Computed values

According to DFT-r2SCAN, TaNb₄N₅ [C2/m] (at p = 15 GPa) has a density of states within about 0.2 eV of the Fermi level of 0.340 states/eV per atom.
At the GFN1-xTB (tight binding) level, Ga₃AlN₄ [P-43m] (-0.5% strain applied along the [111] axis) shows an energy relative to the unstrained cell of 0.165 meV/atom and a uniaxial stress, positive in tension of -0.845 GPa.
According to DFT-r2SCAN, CoPtNi [I4mm] has a volume of 12.4 Å³/atom.
At the PBE+D3(BJ) level, Sn₂CGe [P-4m2] shows a volume of 22.3 Å³/atom.
According to MEAM (force field), MnFe₂Ni₃ [P2/m] (remark: without LO-TO splitting) has a highest zone-center phonon frequency of 274 cm-1.
According to DFT-PBEsol, ZrSiO4 [Cmmm] (at 3 GPa) (remark: without LO-TO splitting) has a highest zone-center phonon frequency of 847 cm-1. Experiment gives ZrSiO4 (zircon, tetragonal, I41/amd) at ambient pressure a highest zone-centre phonon of 1008 cm⁻¹ (Raman spectroscopy).
According to DFT-PBE, Na₃CoO₃ [I-43m] (-1.5% strain applied along the [001] axis) has a volume of 15.7 Å³/atom. As measured, unstrained Na3CoO3 (P-1) has a volume of 13.78 Å³/atom (diffraction).
According to DFT-PBE, Ta₃NbRu₄ [Pmmm] (at p = 3 GPa) has a density of states within about 0.2 eV of the Fermi level of 0.854 states/eV per atom.
According to MACE-MPA-0 (machine-learned potential), SiGe₃ [P-6m2] (+1% strain applied along the [1-100] axis) has an energy relative to the unstrained cell of 0.823 meV/atom and a uniaxial stress, positive in tension of 1.161 GPa.
According to DFT-r2SCAN, TaMoN2 [P3m1] has a volume of 10.4 Å³/atom.
At the MACE-MPA-0 (machine-learned potential) level, LaTaO₄ (lanthanum orthotantalate) [C2/m] shows a formation energy of -3.34 eV/atom.
According to PBE+U, Ni₃Nb₂O₈ [C2/c] has a calculated gap between filled and empty bands at the mesh's k-points, which can be wider than the band gap (0 if under 0.1 eV) of 2.90 eV.